Computed values

With PBE, we obtain for a sheet of SnGeBi4Te8 (+3.6% biaxial strain in its plane) a total energy per atom referenced to zero strain of 17.52 meV/atom and an average in-plane stress (tensile positive) of 2.970 N/m. Experiment gives Ba0.5La0.5CoO3 (P4/mmm) a saturation moment per atom of 0.3 μB (5 K, SQUID magnetometry). With r2SCAN, we obtain for BaLaCo2O6 in P4/mmm (spins alternating (001) planes) (remark: doubtful) a net magnetization of 0.00 Bohr magnetons per atom. With MACE-MPA-0 (machine-learned potential), we obtain for RuRh2Co3 in P3m1 a formation energy per atom of 0.08 eV atom⁻¹. Calculations on Ti2HgC2 in P4mm (+0.75% uniaxial strain along [110]) with r2SCAN yield an electronic density of states near the Fermi level (within about 0.2 eV) of 0.272 states/eV per atom. Calculations on In3Al3AsSb5 in Pmm2 (+2% biaxial strain in the (001) plane) with r2SCAN+D3(BJ)-ATM yield a theoretical minimum direct energy gap of 0.748 eV. When unstrained CoFe (Pm-3m) is measured, the volume is 11.66 Å³/atom (diffraction). With EAM (force field), we obtain for CoFe in P-3m1 (-1% (10-10) biaxial strain) an average volume per atom of 11.2 Å3/atom. With r2SCAN, we obtain for GeAl2SiO6 in P-6m2 (at 3 GPa) an electronic density of states near the Fermi level (within about 0.2 eV) of 0.156 states/eV per atom. In experiments on Gd2O3 (Ia-3), the formation enthalpy is -1826.9 kJ/mol (cubic, 298 K). Calculations on cubic Gd2O3 with PBE yield a formation energy per atom of -3.46 eV atom⁻¹. Calculations on a freestanding sheet of TaSnSe4 with LDA yield a work function Φ of 5.50 eV. In experiments on unstrained AlN (P63mc), the volume is 10.43 Å³/atom (diffraction). Calculations on rock-salt AlN ([111] axis strained uniaxially by +1%) with MEAM (force field) yield an average volume per atom of 8.6 Å3/atom. In experiments on CaMg2Sb2 (P-3m1), the volume is 28.51 Å³/atom (diffraction). With PET-OMAD-S+D3(BJ) (machine-learned potential), we obtain for CaMg2Sb2 in P-3m1 an average volume per atom of 26.3 Å3/atom. Calculations on MgRhP2 in R3m with LDA (remark: doubtful: it includes the strain energy of another functional's geometry) yield a formation energy per atom of -0.17 eV atom⁻¹. As measured, Nb (Im-3m) has a volume of 18.56 Å³/atom (diffraction). With PBEsol, we obtain for Nb in Im-3m an average volume per atom of 17.4 Å3/atom. Calculations on MoZr2Se6 in C2/m with PET-OMat-S (machine-learned potential) (remark: not the ground state; doubtful: it includes the strain energy of another functional's geometry) yield a formation energy per atom of -0.98 eV atom⁻¹. With HSE03, we obtain for In3AlN4 in R3m (+1.6% (0001) biaxial strain) a theoretical minimum direct energy gap of 0.773 eV. Calculations on Al3PSb2 in P3m1 with PBE yield an average volume per atom of 26.8 Å3/atom. With EAM (force field), we obtain for NiAl3 in I4/mmm an average volume per atom of 15.4 Å3/atom. Calculations on HfTa2NbO8 in Imm2 with MACE-MPA-0 (machine-learned potential) yield a compression modulus of 235 GPa. Calculations on Zn4SiGe3N8 in P1 with PBEsol (remark: doubtful: it includes the strain energy of another functional's geometry) yield a formation energy per atom of -0.49 eV atom⁻¹. With PBEsol, we obtain for Sc2AlN3 in Immm (biaxially strained by +3% in the (001) plane, cell otherwise fixed) a frequency of the lowest Γ-point optical mode (negative values denote imaginary frequencies) of -144.8 cm^-1. Experiment gives (In0.25Ga0.75)2O3 (alloy) a band gap of 4.55 eV (film). With HSE06@PBE, we obtain for InGa3O6 in Cm (-0.5% (010) biaxial strain) a theoretical VBM–CBM gap of 3.22 eV. Calculations on NaNS2 in Imm2 with rSCAN yield a theoretical minimum direct energy gap of 0.977 eV. With MACE-MPA-0 (machine-learned potential), we obtain for La2HfN2Se2 in P-6m2 a formation energy per atom of -1.25 eV atom⁻¹. Calculations on WMo3S6Se2 in Cm (at 2 GPa) with GFN1-xTB (tight binding) (remark: doubtful: it relaxed to a cell whose proportions differ from the given one's by over 8%) yield a hole effective mass (harmonic mean over directions) of 0.792 m0. As measured, unstrained SiO2 (P41212) has a highest zone-centre phonon of 1196 cm⁻¹ (powder, infrared spectroscopy). With PBE, we obtain for alpha-cristobalite SiO2 in P4_12_12 ([001] axis strained uniaxially by -1.5%) (remark: without LO-TO splitting) a highest optical phonon frequency at Γ of 1167 cm^-1. With LDA, we obtain for W2MoSi6 in C2/m (remark: doubtful: the average over energy may be far from the value at the Fermi level itself, and can even change the other way) an electronic density of states near the Fermi level (within about 0.2 eV) of 0.087 states/eV per atom. Calculations on In4AlGa3N7As in Pm with PBE yield a volumetric mass density of 6.056 g/cc, a mean NN distance of 2.049 angstrom, a lattice parameter a of 8.178 angstrom, a b-axis length of 3.457 angstrom, a lattice parameter c of 8.431 angstrom and a conventional unit cell angle β of 92.68 degrees. With PBE, we obtain for L12 TiAl3 (remark: without LO-TO splitting) a highest optical phonon frequency at Γ of 343 cm^-1. With LAK, we obtain for SnSi3C2Ge2 in Cm an electronic density of states near the Fermi level (within about 0.2 eV) of 0.212 states/eV per atom. With MACE-MPA-0 (machine-learned potential), we obtain for Pb5C3Ge2 in P3m1 (at a pressure of 4.5 GPa) an average volume per atom of 21.8 Å3/atom. With MS2, we obtain for a freestanding sheet of ZrPtS2Se2 (ε_xx = +4.5%, other strain components zero, x ∥ shortest lattice vector) a theoretical VBM–CBM gap of 0.92 eV. With LDA, we obtain for OsSbSe in P2_1/c (+2.4% (001) biaxial strain) an average volume per atom of 20.3 Å3/atom.